DFT results

Cu3Te2 [P-3m1]
functional: r2SCAN+D4
cell volume per atom: 19.2 A^3/atom

CuAgIn2S2Se2 [P1, no. 1]
functional: PBEsol
cell volume per atom: 23.9 A^3/atom

SnSi2Ge3N8 [Pm]
functional: HSE06
cell volume per atom: 12.3 A^3/atom

Sb2O3 [P21/c, no. 14], -2.4% biaxial strain in the (010) plane
functional: HSE06+D3(BJ)
cell volume per atom: 16.3 A^3/atom
experimental value: unstrained Sb2O3 (Fd-3m): volume 17.10 Å³/atom (diffraction)

Ba2MgSe3 [Immm, no. 71]
functional: PBEsol
cell volume per atom: 30.2 A^3/atom

Ga3AlP2Sb2 [P3m1, no. 156]
functional: HSE06
cell volume per atom: 24.5 A^3/atom

CoCuAl [I4mm, no. 107]
functional: r2SCAN
cell volume per atom: 11.6 A^3/atom

La3AuGa2 [P4/mmm, no. 123], -1.5% biaxial strain in the (001) plane
functional: optPBE-vdW
cell volume per atom: 27.1 A^3/atom

BaMgO2 [P3121, no. 152]
functional: r2SCAN+D3(BJ)
cell volume per atom: 16.8 A^3/atom

HfTaNbAl9 [Fmm2, no. 42]
functional: HSE06
cell volume per atom: 16.2 A^3/atom

TiCuB [Cmcm]
functional: PBEsol
cell volume per atom: 10.6 A^3/atom

Na2Li2ZrO4 [C2/m, no. 12]
functional: PBEsol
cell volume per atom: 12.0 A^3/atom